According to HSE06 hybrid DFT, AgInGeSe4 in I-4 (uniaxial strain ε = +1% along [001]) (remark: without LO-TO splitting) has a highest-frequency Γ mode without LO–TO splitting of 281 cm^-1. At the r2SCAN meta-GGA level, Zr2Ni2Sn in Cmmm (-0.75% (010) biaxial strain) (remark: without LO-TO splitting) shows a highest-frequency Γ mode without LO–TO splitting of 255 cm^-1. At the PET-MAD-S 1.6 (machine-learned potential) level, Cd2Sn2AsBiSb2 in C2 (remark: without LO-TO splitting) shows a highest-frequency Γ mode without LO–TO splitting of 204 cm^-1. At the AM05 level, WAs2 (tungsten diarsenide) in P63/mmc (remark: without LO-TO splitting) shows a highest-frequency Γ mode without LO–TO splitting of 338 cm^-1. At the GGA-PBEsol level, Zn4OTe3 in P-43m (+3% biaxial strain in the (001) plane, other dimensions held) (remark: without LO-TO splitting) shows a highest-frequency Γ mode without LO–TO splitting of 302 cm^-1. According to r2SCAN meta-GGA, KPbIrH6 in F-43m (remark: without LO-TO splitting) has a highest-frequency Γ mode without LO–TO splitting of 2022 cm^-1. According to rVV10, In3AlS6 in Cm (shear strain of +1.2% between the [100] and [010] directions) (remark: without LO-TO splitting) has a highest-frequency Γ mode without LO–TO splitting of 507 cm^-1. According to GGA-PBEsol, Sc2B3N5 in I-4m2 (at a pressure of 2 GPa) (remark: without LO-TO splitting) has a highest-frequency Γ mode without LO–TO splitting of 1024 cm^-1. At the GGA-PBEsol level, Ta8Si3Ge in P422 (remark: without LO-TO splitting) shows a highest-frequency Γ mode without LO–TO splitting of 435 cm^-1. According to HSE03, Zr2AuCu in Cmmm (remark: without LO-TO splitting) has a highest-frequency Γ mode without LO–TO splitting of 224 cm^-1. According to r2SCAN meta-GGA, V4CrFe in P4/mmm (+2% biaxial strain parallel to (001), zero out-of-plane strain) (remark: without LO-TO splitting) has a highest-frequency Γ mode without LO–TO splitting of 331 cm^-1. At the PET-OMat-S (machine-learned potential) level, TiPtAl2 in Fm-3m (remark: without LO-TO splitting) shows a highest-frequency Γ mode without LO–TO splitting of 317 cm^-1. When unstrained CrSi2 (P6422) is measured, the highest zone-centre phonon is 456 cm⁻¹ (single crystal, 295 K, circularly polarised Raman). According to PET-MAD-S 1.6 (machine-learned potential), hexagonal chromium disilicide (-2% (0001) biaxial strain) (remark: without LO-TO splitting) has a highest-frequency Γ mode without LO–TO splitting of 480 cm^-1. At the r2SCAN meta-GGA level, Cd4Co in I4/m (+0.75% (001) biaxial strain) (remark: without LO-TO splitting) shows a highest-frequency Γ mode without LO–TO splitting of 204 cm^-1. According to GGA-PBEsol, CsKAuAs in Ama2 (remark: without LO-TO splitting) has a highest-frequency Γ mode without LO–TO splitting of 210 cm^-1. At the r2SCAN meta-GGA level, Si2CN4 in Aea2 (-1% biaxial strain in the (001) plane) (remark: without LO-TO splitting) shows a highest-frequency Γ mode without LO–TO splitting of 2363 cm^-1. At the MACE-MPA-0 (machine-learned potential) level, Ba10CaLa in I4/mmm (+2% (100) biaxial strain) (remark: without LO-TO splitting) shows a highest-frequency Γ mode without LO–TO splitting of 110 cm^-1. At the GGA-PBEsol level, Sc3InN4 in Pmmm (-2.4% (010) biaxial strain) (remark: without LO-TO splitting) shows a highest-frequency Γ mode without LO–TO splitting of 650 cm^-1. At the GGA-PBEsol level, BaGaSiF in P4/nmm (at the lattice parameters of BaAlSiF) (remark: doubtful: a control may not isolate what it is meant to, or may not be quite as described; without LO-TO splitting) shows a highest-frequency Γ mode without LO–TO splitting of 300 cm^-1. According to GGA-PBEsol, Rh2GaGe in Fm-3m (remark: without LO-TO splitting) has a highest-frequency Γ mode without LO–TO splitting of 193 cm^-1. At the GGA-PBEsol level, NiSn4 in I4/mmm (+2.4% biaxial strain parallel to (001), zero out-of-plane strain) (remark: without LO-TO splitting) shows a highest-frequency Γ mode without LO–TO splitting of 157 cm^-1. According to SevenNet-0 (machine-learned potential), Ti2CuAl8 in P4/mmm (remark: without LO-TO splitting) has a highest-frequency Γ mode without LO–TO splitting of 284 cm^-1. According to r2SCAN meta-GGA, SrZrO3 (SZO) in Pnma (+2% (001) biaxial strain) (remark: without LO-TO splitting) has a highest-frequency Γ mode without LO–TO splitting of 764 cm^-1. At the GGA-PBEsol level, AgSiF6 in P-1 (remark: without LO-TO splitting) shows a highest-frequency Γ mode without LO–TO splitting of 800 cm^-1. At the SevenNet-l3i5 (machine-learned potential) level, SrAuZn2Sn in I4mm (remark: without LO-TO splitting) shows a highest-frequency Γ mode without LO–TO splitting of 129 cm^-1. According to PET-MAD-S 1.6 (machine-learned potential), La3O4I in P4/mmm (remark: without LO-TO splitting) has a highest-frequency Γ mode without LO–TO splitting of 494 cm^-1. According to r2SCAN meta-GGA, BaSiP2O8 in C2/m (uniaxial strain ε = -1% along [010]) (remark: without LO-TO splitting) has a highest-frequency Γ mode without LO–TO splitting of 1219 cm^-1. According to CHGNet 0.3.0 (machine-learned potential), AlBAs2 in R3m (at a pressure of 10 GPa) (remark: without LO-TO splitting) has a highest-frequency Γ mode without LO–TO splitting of 609 cm^-1. According to GGA-PBEsol, ScNbCo4 in F-43m (remark: without LO-TO splitting) has a highest-frequency Γ mode without LO–TO splitting of 352 cm^-1. At the r2SCAN meta-GGA level, CoAgTe4 in P2/m (at 1 GPa) (remark: without LO-TO splitting) shows a highest-frequency Γ mode without LO–TO splitting of 241 cm^-1. Measurements on unstrained ZnO (P63mc) find a highest zone-centre phonon of 551.7 cm⁻¹ (single crystal, 10 K, inelastic neutron scattering). According to r2SCAN meta-GGA, zincite (zinc(II) oxide) (-2.4% (10-10) biaxial strain) (remark: without LO-TO splitting) has a highest-frequency Γ mode without LO–TO splitting of 551 cm^-1. At the DFT-LDA level, Sc2Br4ICl in Cm (remark: without LO-TO splitting) shows a highest-frequency Γ mode without LO–TO splitting of 321 cm^-1.